Calculated properties

WC predicts that Mg2HfGeO6 (space group R3) (+1.2% uniaxial strain along [0001]) has a calculated Eg^dir of 4.063 eV.

rev-vdW-DF2 gives monoclinic CCl3F3Ge (space group C2/m) a calculated Eg^dir of 4.792 eV.

HSE gives rhombohedral VLiO3 (space group R-3) a calculated Eg^dir of 4.191 eV and a median of the energy distribution of optical transitions of 7.870 eV. When VLiO3 (C2/c) is measured, the band gap is 3.1 eV (powder, 295 K, diffuse reflectance).

HISS predicts that monoclinic ScO2 (space group C2/m) has a calculated Eg^dir of 6.341 eV.